Crystal & Symmetry & Functional & Result & measured \\
\hline
CsTaN2 & Pnma & GGA-PBE & net moment 0.0 μB/atom & - \\
Bi3Se4 & R-3m & r2SCAN+rVV10 & energy of formation -0.3 eV/atom & formation enthalpy -204.5 kJ/mol (powder, 298 K, EMF of concentration cells) \\
KTaN2 & I-42d & r2SCANh & energy of formation -1.1 eV/atom & - \\
RbWTe3 & P63/mmc & r²SCAN & largest atomic moment 1.03 μB; magnetisation 0.06 T; size of the spin polarisation at Fermi level 42 %; lead of parallel spins over the best other order 22 meV per magnetic atom & - \\
Pb2Cl3F & Cc & HSE & theoretical band gap 4.7 eV & - \\
potassium cyanide & R3m & r²SCAN & energy of formation -0.4 eV/atom & KCN (Fm-3m): formation enthalpy -26.9 kcal/mol (298 K) \\
FrLiMgI4 & Ama2 & r²SCAN & volume 47 Å³/atom & - \\
YFe3Ir2 & P6/mmm & GGA-PBE & net moment 0.0 μB/atom & - \\
HfFeP & Pnma & r²SCAN & volume 14 Å³/atom & - \\
sodium alanate & Cmcm & r²SCAN & energy of formation -0.2 eV/atom & NaAlH4 (I41/a): formation enthalpy -0.201 eV per atom \\
Rb2LaReO6 & Fm-3m & GGA-PBE & net moment 0.0 μB/atom & - \\
CsVTeO6 & Ima2 & r²SCAN & theoretical band gap 2.3 eV & - \\